Simulation summary

According to a Pourbaix diagram (r2SCAN+rVV10, with tabulated energies of ions and oxides), LaOSe (P21/c) has a maximum percentage of non-O, non-H atoms lost to dissolution or gas evolution at pH 7 from −0.7 to 0.7 V of 100 %, a volume ratio of oxygen-containing solid products to the parent phase at its least stable potential between −0.7 and 0.7 V at pH 7 of 0.0 and a highest energy above the Pourbaix hull at pH 7 for potentials from −0.7 to 0.7 V of 0.62 eV/atom.